diffusion Monte Carlo on cohesion (with LDA's fixed nodes) predicts that B$_{13}$As$_3$ in P1, triclinic has an E$_{coh}$ (DMC) of 5.59 eV atom⁻¹.
diffusion Monte Carlo on cohesion (with LDA's fixed nodes) gives rock-salt SrO in Fm-3m an E$_{coh}$ (DMC) of 5.16 eV atom⁻¹. In the lab, SrO (Fm-3m) shows a cohesive energy of 1002 kJ/mol (atomization energy of the solid, per formula unit).
diffusion Monte Carlo on cohesion (with LDA's fixed nodes) predicts that Ca2BN2H in Pnma has an E$_{coh}$ (DMC) of 4.81 eV atom⁻¹.
diffusion Monte Carlo on cohesion (with LDA's fixed nodes) predicts that Mg6SiO8 in Fm-3m has an E$_{coh}$ (DMC) of 5.40 eV atom⁻¹.
diffusion Monte Carlo on cohesion (with LDA's fixed nodes) predicts that Y$_3$Si$_6$N$_{11}$ in P4bm, tetragonal has an E$_{coh}$ (DMC) of 6.34 eV atom⁻¹.
diffusion Monte Carlo on cohesion (with LDA's fixed nodes) predicts that the zirconium fluoride ZrF$_4$ in P2$_1$/c, monoclinic has an E$_{coh}$ (DMC) of 5.99 eV atom⁻¹. As measured, ZrF4 (C2/c) has a cohesive energy of 5.85 eV per atom (heats of formation).
diffusion Monte Carlo on cohesion (with LDA's fixed nodes) predicts that SiB$_5$C in Cm, monoclinic has an E$_{coh}$ (DMC) of 6.05 eV atom⁻¹.
diffusion Monte Carlo on cohesion (with LDA's fixed nodes) predicts that NaSbN$_2$ in I$\bar{4}$2d, tetragonal has an E$_{coh}$ (DMC) of 3.38 eV atom⁻¹.
diffusion Monte Carlo on cohesion (with LDA's fixed nodes) predicts that the magnesium fluoride MgF$_2$ in Pn$\bar{3}$m, cubic has an E$_{coh}$ (DMC) of 4.72 eV atom⁻¹. As measured, MgF2 (P42/mnm) has a cohesive energy of 1471 kJ/mol (atomization energy of the solid, per formula unit).
diffusion Monte Carlo on cohesion (with LDA's fixed nodes) gives MgO in Fm-3m an E$_{coh}$ (DMC) of 5.13 eV atom⁻¹. In the lab, it shows a cohesive energy of 5.2 eV per atom (with the zero-point energy taken out).
diffusion Monte Carlo on cohesion (with LDA's fixed nodes) predicts that AsF$_5$ in P6$_3$/mmc, hexagonal has an E$_{coh}$ (DMC) of 3.49 eV atom⁻¹.
diffusion Monte Carlo on cohesion (with LDA's fixed nodes) predicts that Na(H$_2$S)(SeH) in C2/m, monoclinic has an E$_{coh}$ (DMC) of 2.70 eV atom⁻¹.